| crystal | symmetry | method | remark | electronic permittivity | lab value |
|---|---|---|---|---|---|
| columbite MnNb2O6 | - | HSE06+D3 | D3 may have made this false | 4.83 | - |
| cubic BaSnO3 | Pm-3m | revPBE+D3 | - | 4.98 | electronic permittivity 4.3 (cubic perovskite, single crystal, 300 K, spectroscopic ellipsometry) |